| compound | space group | case | method | remark | result | lab value |
|---|---|---|---|---|---|---|
| Ag2PtCu4Al3 | P3m1 | - | DFT-PBEsol | - | average volume per atom 15.5 Å³ per atom | - |
| Sc3TiPd12 | P-3m1 | - | SevenNet-0 (machine-learned potential) | - | average volume per atom 15.9 Å³ per atom | - |
| PtSi | C2/m | - | DFT-HSE06 | - | average volume per atom 15.5 Å³ per atom | PtSi (Pnma): volume = 14.95 Å³/atom (diffraction) |
| Mo3W4 | I4/mmm | +2% uniaxial strain along [110] | DFT-r2SCAN | - | strain-induced change in total energy 7.051 meV/atom; σ_uniaxial (tensile > 0) 7.267 GPa | - |
| coronene | P2_1/c | - | PET-OMAD-S+D3(BJ) (machine-learned potential) | - | lowest zone-centre optic mode frequency (negative when imaginary) 34.89 cm^-1 | - |
| C2H6N4Se2 | P2_1/c | at 3 GPa | r2SCAN+D3(BJ) | - | lowest zone-centre optic mode frequency (negative when imaginary) 61.90 cm^-1 | - |
| Ni2Pt5Co2Pd | P2/m | +1% uniaxial strain along [100] | DFT-r2SCAN | - | DOS within ~0.2 eV of EF 0.827 states/eV per atom; spin polarization near EF -50.86 %; maximum site-projected spin moment 2.223 μB; strain-induced change in total energy 1.092 meV/atom; σ_uniaxial (tensile > 0) 2.573 GPa | - |
| HgPb3Se4 | P1 | - | GFN1-xTB (tight binding) | doubtful | bulk modulus B0 86 GPa | - |
| Ta3Ni | Pm-3n | - | OFR2 | doubtful: the average over energy may be far from the value at the Fermi level itself, and can even change the other way | DOS within ~0.2 eV of EF 0.957 states/eV per atom | - |
| C4H12F4O2S2Sn2 | P-1 | - | HISS+SOC | - | calculated minimum direct band gap 5.897 eV | - |
| PdSi3P4 | I-42m | - | SevenNet-l3i5 (machine-learned potential) | - | average volume per atom 18.7 Å³ per atom | - |
| monoclinic HfO2 | P21/c | -1.5% biaxial strain in the (001) plane | DFT-PBEsol | - | calculated bandgap 3.99 eV | unstrained HfO2 (monoclinic, P21/c): band gap = 5.7 eV |